DFT results

Compound & Space group & Case & experiment & Method & Result \\
\hline
LiBaBiTe & P4/nmm, #129 & - & - & r²SCAN+rVV10 & volume per atom 31.8 Å^3/atom \\
CaNi$_{2}$Si$_{2}$ & I4/mmm, #139 & - & - & r²SCAN & ρ 4.69 g cm⁻³; cohesive energy (E$_{coh}$) 4.80 eV/atom; DOS at E$_{F}$ 0.54 per eV per atom \\
RbIO$_{3}$ & Cmc2$_{1}$, #36 & - & RbIO3 (Pm-3m): volume 18.47 Å³/atom (diffraction) & r²SCAN & volume per atom 18.7 Å^3/atom \\
SrMg2F6 & P-31m & - & - & r²SCAN & formation energy from the elements -3.95 eV/atom \\
WO$_{2}$F$_{2}$·H$_{2}$O & Pmn2$_{1}$, #31 & - & - & r²SCAN+rVV10 & formation energy from the elements -2.02 eV/atom \\
CaZrF$_{6}$ & P2$_{1}$/m, #11 & - & - & r²SCAN & ε$_{s}$ 9.4 \\
ZrSn$_{2}$O$_{6}$ & P$\bar{3}$1m, #162 & - & - & r²SCAN & formation energy from the elements -2.39 eV/atom \\
SrAl$_{2}$Si$_{2}$ & P$\bar{3}$m1, #164 & - & - & r²SCAN+rVV10 & plasmonic figure of merit −ε′/ε″ at 300 nm 0.07 \\
CsLiHfZrS$_{5}$ & Cm, #8 & - & - & r²SCAN+rVV10 & lowest Γ-point optical vibrational wavenumber 30 cm^-1; highest Γ-point phonon frequency including LO–TO splitting 422 cm^-1 \\
AlGe$_{2}$Si$_{5}$ & P$\bar{4}$m2, #115 & NSP calculation & - & r²SCAN & volume per atom 21.3 Å^3/atom \\
AcB$_{3}$S$_{6}$ & R3, #146 & - & - & r²SCAN & ρ 4.39 g cm⁻³; energy relative to competing phases -9 meV/atom; cohesive energy (E$_{coh}$) 5.04 eV/atom \\
Na$_{2}$CuP & Cmcm, #63 & - & - & r²SCAN+rVV10 & max(⟨m$_{e}$*⟩, ⟨m$_{h}$*⟩) 0.72 m_0 \\